First-principles data

compound  space group  system  theory  remark  result  lab value
GaPt2Mg4Si  No. 187  -  GGA-PBEsol  -  N(E) within ~0.2 eV of EF 0.158 states/eV per atom; G_VRH 65.27 GPa; E_Hill 161.4 GPa; elastic modulus C11 227.4 GPa; elastic modulus C12 97.01 GPa; elastic modulus C13 33.31 GPa  -
Mg4RbPAs2  No. 123  using the CsMg4PAs2 cell parameters  HSE  -  calculated smallest valence-to-conduction band gap at the same k-point 2.195 eV  -
Al2In3Sb2As3  No. 160  -  DFT-LDA  -  atomic volume 28 Å3/atom  -
InPdRuMg  No. 216  biaxially strained by -2.4% in the (111) plane  HSE  -  N(E) within ~0.2 eV of EF 0.300 states/eV per atom; mean Fermi speed 7.773 10⁵ m/s; energy relative to the unstrained structure 18.50 meV/atom; average in-plane stress (tensile positive) -7.942 GPa  -
Pb3SeTe2  No. 15  -  GGA-PBEsol  -  calculated bandgap energy 0.4 eV  -
TaW2Mo2C5  P3m1  -  GGA-PBEsol  -  N(E) within ~0.2 eV of EF 0.279 states/eV per atom; G_VRH 240.1 GPa; E_Hill 592.5 GPa; elastic modulus C11 638.6 GPa; elastic modulus C12 241.3 GPa; elastic modulus C13 175.5 GPa  -
Pd2HfP2  No. 164  -  MS-B86bl  -  formation energy from the elements -0.8 eV/atom  -
magnesium telluride (MgTe)  No. 166  uniaxial strain ∥ [11-20]: -3%, transverse dimensions constant  vdW-DF3-opt2  -  calculated smallest valence-to-conduction band gap at the same k-point 2.269 eV  unstrained MgTe (F-43m): band gap = 3.6 eV
ScYB4  No. 47  superlattice with 1/1 periodicity  vdW-DF2  -  compression modulus 162 GPa  -
Al3GaPN3  No. 6  -  GGA-PBEsol  -  calculated bandgap energy 0.0 eV  -
In5AlAs6  P3m1  -  GGA-PBEsol  -  calculated bandgap energy 0.0 eV  -
ZnAu2SiS4  No. 121  -  HSE  -  atomic volume 21 Å3/atom  -
InAu2CaS4  No. 121  -  GGA-PBEsol  without LO-TO splitting  maximum zone-center phonon frequency (no LO-TO splitting) 316 cm^-1  -
AgLaMgCa  No. 99  -  PET-OMat-S (machine-learned potential)  -  G_VRH 16.17 GPa; E_Hill 41.78 GPa; elastic modulus C11 46.73 GPa; elastic modulus C12 31.21 GPa; elastic modulus C13 24.97 GPa; elastic modulus C33 45.87 GPa  -
Lu3MgO  No. 221  -  MACE-MPA-0 (machine-learned potential)  -  compression modulus 81 GPa  -
ZrTi5C6  P-3m1  -  GGA-PBEsol  -  bulk resistivity at room temperature 15 μΩ·cm  -
AlGaN2  No. 166  under an applied pressure of 6 GPa  r²SCAN  -  a 2.900 Å; lattice constant c 14.22 Å; density 5.999 g/cm3; average nearest-neighbour interatomic distance 2.037 Å; shortest bond length from N to its first coordination sphere 2.022 Å; longest N–neighbour distance in the first coordination sphere 2.081 Å  -
AgH3NBr  No. 11  -  r2SCAN+D3(BJ)  -  calculated bandgap energy 2.8 eV  -
Cs2LaBiTe4  P2/m  -  r²SCAN  -  atomic volume 43 Å3/atom  -
ZrBiCuS4  No. 74  under an applied pressure of 2 GPa  SevenNet-0 (machine-learned potential)  -  softest optical mode frequency at q = 0 (negative if unstable) 30.65 cm^-1  -
AlGaNAs  No. 160  -  PET-OMat-S (machine-learned potential)  -  atomic volume 17 Å3/atom  -
AgCd3Pt6  No. 6  -  r²SCAN  -  formation energy from the elements -0.2 eV/atom  -
RbFeO3  R-3m  -  GGA-PBEsol  -  atomic volume 14 Å3/atom  -
Al4Sc3YGe4  No. 8  -  r²SCAN  -  N(E) within ~0.4 eV of EF 0.307 states/eV per atom; highest Γ-point phonon frequency of the simulation cell 350.6 cm^-1; mixing energy relative to ScAlGe and YAlGe in the Cmcm structure 11.72 meV/atom  -
Nb2Ta2Hf  No. 12  -  GGA-PBEsol  -  N(E) within ~0.2 eV of EF 1.471 states/eV per atom; G_VRH 45.58 GPa; E_Hill 125.5 GPa; ν_VRH 0.377; polycrystalline P-wave velocity 4.184 km/s; isotropic aggregate VS 1.859 km/s  -
TaNbCo  Fmmm  -  HSE12s+SOC  -  N(E) within ~0.2 eV of EF 0.582 states/eV per atom  -
SnIn2Te2S3  No. 1  -  GGA-PBEsol  -  conduction-band effective mass 0.21 m_e  -
cubic perovskite MoBaO3  -  uniaxial strain ∥ [111]: -3%, transverse dimensions constant  GGA-PBEsol  -  softest optical mode frequency at q = 0 (negative if unstable) 142.0 cm^-1  -
Li3Ba2Ge  No. 166  -  r²SCAN  doubtful: it relaxed to a cell whose proportions differ from the given one's by over 8%  elastic modulus C33 19.43 GPa; elastic modulus C44 2.22 GPa; ν_VRH 0.371; polycrystalline P-wave velocity 2.656 km/s; isotropic aggregate VS 1.203 km/s; Debye characteristic temperature from elastic data 130.2 K  -
HfCdF6  No. 225  under an applied pressure of 16 GPa  PET-OMAD-S (machine-learned potential)  -  atomic volume 16 Å3/atom  -
LaLuSbBi  Cm  -  r²SCAN  -  a 7.821 Å; b lattice parameter 4.514 Å; lattice constant c 7.787 Å; density 8.262 g/cm3; average nearest-neighbour interatomic distance 3.139 Å; average bond length from Lu to its 6 closest atoms 3.109 Å  -
SnIn4O8  No. 12  under uniaxial strain of -2.4% in the [001] direction  r²SCAN  -  softest optical mode frequency at q = 0 (negative if unstable) 62.36 cm^-1; average high-frequency dielectric constant 4.017; n∞ (orientational average) 2.004  -